Simulation summary

| compound | symmetry | case | method | remark | result | measured |
|---|---|---|---|---|---|---|
| orthorhombic CClN | Pmmn | at 6 GPa | HSE06+D3 | - | unit-cell edge length a 3.378 angstrom; cell length b 5.000 angstrom; unit-cell parameter c 5.415 angstrom; volumetric mass density 2.232 g/cm^3; mean distance to the closest neighbouring atom 1.301 angstrom; shortest center-to-vertex distance in the C coordination polyhedron 1.155 angstrom | CClN (Pmmn): a = 3.977, b = 5.684, c = 5.74 Å (diffraction, on the paper's own axes) |
| tetragonal K2ZnO2 | I4/mmm | - | DFT (PBEsol) | doubtful | harmonic average of the effective mass of holes over crystal directions 2.451 m₀ | - |